NbV3O8 in #10 | r2SCAN meta-GGA | magnetic moment per atom: 0.3 μB per atom
ordered InP0.2As0.8 in #8, neutral In vacancy defect (site 1 of 5), 30 atoms per supercell, pure elements as reference | DFT (PBEsol) (remark: doubtful) | E_f: 3.2 eV
ordered Ga0.6Al0.4P0.8As0.2 in #44 | SevenNet-l3i5 (machine-learned potential) | volume: 21 Å³ per atom
(11-20)-oriented In2GaAsSb2 surface in #156, thickness t = 8.8 Å | DFT (PBE) | ionisation energy: 4.6 eV
2H-Au | r2SCAN meta-GGA (remark: doubtful) | electronic density of states near the Fermi level (within about 0.4 eV): 0.256 states/eV per atom
AgPS3 in C2/m | HSE06@PBE | theoretical band-gap energy: 2.4 eV
ordered In0.5Ga0.5S0.5Se0.5 in #187 | DFT-LDA | theoretical largest gap near EF: 0.309 eV | theoretical energy gap between occupied and unoccupied states: 0.309 eV
Li2TiO3 in #71, neutral Ti vacancy defect, 30 atoms per supercell, pure elements as reference | DFT (PBE) (remark: doubtful: it includes the strain energy of another functional's geometry) | E_f: 14.2 eV
CdI2-type FeBr2 | RPBE | electronic density of states near the Fermi level (within about 0.2 eV): 0.858 states/eV per atom | mean Fermi velocity ⟨vF⟩: 1.447 10⁵ m/s | spin polarisation near the Fermi level: -100 % | maximum spin magnetic moment on a single atom: 3.401 μB; vs lab value: ordered moment 3.9 μB (for Fe)
(11-20)-oriented ZrSiC2 surface in #160, thickness t = 6.6 Å | HSE06 hybrid DFT | ionisation energy: 4.0 eV
(001)-oriented anti-PbCl2-type Cs2Se surface, thickness t = 10.7 Å | HSE06@PBE | conduction band minimum below the vacuum level: 1.1 eV
tetragonal BaSnF4, atomically thin sheet, 2-layer | MACE-MPA-0+D3(BJ) (machine-learned potential) | cleavage energy Ecl: 0.3 J/m2
(010)-oriented Ba2AlSb surface in #38, thickness t = 5.2 Å | PBE+D3(BJ) | ionisation energy: 2.2 eV
LaYAl2O6 in #155, neutral Al vacancy defect, 40 atoms per supercell, pure elements as reference | PET-OMat-S+D3(BJ) (machine-learned potential) | E_f: 12.0 eV
(11-20)-oriented ordered In0.5Al0.5P0.5As0.5 surface in #160, thickness t = 8.2 Å | RPBE+D3 (remark: doubtful: it includes the strain energy of another functional's geometry) | surface energy: 0.7 J/m2
ordered W0.5Mo0.5S0.25Se1.75 in #8, neutral S antisite on the Se site (site 5 of 7), 24 atoms per supercell, pure elements as reference | r²SCAN+D3(BJ) (remark: doubtful: it includes the strain energy of another functional's geometry) | E_f: -0.5 eV